DFT results

Compound; Space group; Case; experiment; Theory; Remark; Result
LaPtCu4; P-6m2; Co substituting for Pt, 1 in 6; -; r²SCAN; -; "unit cell dimension a 5.157 Å; cell parameter along the c axis 4.162 Å; average bond length at the dopant site (6 nearest neighbors) 2.510 Å; relative change in volume per atom -1.371 %"
WAlO4; #65; lanthanum replacing tungsten, 1/4 substitution; -; r²SCAN; -; "unit cell dimension a 6.805 Å; lattice parameter b 6.427 Å; cell parameter along the c axis 3.269 Å; average bond length at the dopant site (6 nearest neighbors) 2.502 Å; relative change in volume per atom 17.42 %"
FeCo5Ge3; P63/mcm; -; -; r²SCAN; -; "unit cell dimension a 7.037 Å; cell parameter along the c axis 4.910 Å"
MgCdZn2Te4; #42; -; -; HSE; -; "unit cell dimension a 8.909 Å; lattice parameter b 8.912 Å; cell parameter along the c axis 12.76 Å; volumetric mass density 5.099 g/cc; mean distance to the closest neighbouring atom 2.711 Å; avg. distance from Cd to its 4 NNs 2.826 Å"
KAuC2; #12; -; -; r²SCAN; -; "unit cell dimension a 6.013 Å; lattice parameter b 6.013 Å; cell parameter along the c axis 5.194 Å; volumetric mass density 4.600 g/cc; mean distance to the closest neighbouring atom 1.882 Å; avg. distance from K to its 8 NNs 3.070 Å"
Rh7Ni; #225; -; -; r²SCAN; -; unit cell dimension a 7.552 Å
La2Ir4NiGe3; #115; -; -; r²SCAN; -; "unit cell dimension a 4.216 Å; cell parameter along the c axis 10.29 Å"
In4Ga3P2As5; #160; -; -; r²SCAN; -; "unit cell dimension a 4.140 Å; cell parameter along the c axis 71.48 Å"
Ta2O5; #55; -; -; r²SCAN; -; "unit cell dimension a 5.639 Å; lattice parameter b 12.03 Å; cell parameter along the c axis 3.569 Å"
LaCo2; #227; rhodium replacing cobalt, 25% Rh doping; -; GGA-PBEsol; -; "unit cell dimension a 7.298 Å; average bond length at the dopant site (6 nearest neighbors) 2.646 Å; relative change in volume per atom 6.372 %"
zinc blende InP; -; selenium replacing indium, 1/16 substitution; -; r²SCAN; -; "unit cell dimension a 5.916 Å; average bond length at the dopant site (4 nearest neighbors) 2.611 Å; relative change in volume per atom 0.587 %"
Cs2NaYCl6; #225; -; a = 10.732 Å (elpasolite (cubic K2NaAlF6 type), powder X-ray diffraction); GGA-PBEsol; -; unit cell dimension a 10.66 Å
U2O2Cl5; Cmmm; -; a = 8.431, b = 13.663, c = 4.106 Å (X-ray diffraction, on the paper's own axes); GGA-PBEsol; -; "unit cell dimension a 8.301 Å; lattice parameter b 13.67 Å; cell parameter along the c axis 4.095 Å; volumetric mass density 4.898 g/cc; mean distance to the closest neighbouring atom 2.416 Å; avg. distance from U to its 2 NNs 2.048 Å"
La2AuZn4Al3; P-4m2; Si substituting for Al (5-fold site), 1 in 12; -; r²SCAN; -; "unit cell dimension a 4.330 Å; cell parameter along the c axis 10.65 Å; average bond length at the dopant site (5 nearest neighbors) 2.521 Å; relative change in volume per atom -0.521 %"
In5GaAs6; #156; -; -; r²SCAN; -; "unit cell dimension a 4.258 Å; cell parameter along the c axis 21.07 Å"
Sc3MoO6; #148; lanthanum replacing scandium, 1/12 substitution; -; HSE; -; "unit cell dimension a 8.996 Å; cell parameter along the c axis 10.54 Å; average bond length at the dopant site (6 nearest neighbors) 2.360 Å; relative change in volume per atom 2.725 %"
Sr4CaZn; #123; -; -; r²SCAN; -; "unit cell dimension a 4.039 Å; cell parameter along the c axis 16.39 Å; volumetric mass density 2.832 g/cc; mean distance to the closest neighbouring atom 3.719 Å; avg. distance from Sr to its 5 NNs 3.758 Å"
PdAl2; #225; tin replacing palladium, 1/16 substitution; -; r²SCAN; -; "unit cell dimension a 5.935 Å; average bond length at the dopant site (8 nearest neighbors) 2.784 Å; relative change in volume per atom 1.671 %"
HfS2; #141; antimony replacing sulfur, 1/16 substitution; -; GGA-PBEsol; -; "unit cell dimension a 7.172 Å; cell parameter along the c axis 10.35 Å; average bond length at the dopant site (3 nearest neighbors) 2.947 Å; relative change in volume per atom -0.091 %"
GdCu; Pm-3m; -; a = 3.501 Å (CsCl type, 298 K); GGA-PBEsol; -; "unit cell dimension a 3.445 Å; volumetric mass density 8.964 g/cc; mean distance to the closest neighbouring atom 2.984 Å; shortest nearest-neighbor distance 2.984 Å"
YCuSe2; P21/c; -; -; HSE; -; "unit cell dimension a 6.655 Å; lattice parameter b 7.294 Å; cell parameter along the c axis 7.036 Å"
WMo5Co7; #160; -; -; GGA-PBEsol; -; "unit cell dimension a 4.689 Å; cell parameter along the c axis 25.16 Å"
BaPd6Sb4; #187; tin replacing antimony (9-fold site), 1/12 substitution; -; r²SCAN; -; "unit cell dimension a 7.710 Å; cell parameter along the c axis 4.343 Å; average bond length at the dopant site (9 nearest neighbors) 2.758 Å; relative change in volume per atom -0.101 %"
Ni4AuIn; #216; mercury replacing gold, 1/4 substitution; -; r²SCAN; "not the ground state; doubtful"; "unit cell dimension a 6.803 Å; average bond length at the dopant site (16 nearest neighbors) 2.865 Å; relative change in volume per atom 0.957 %"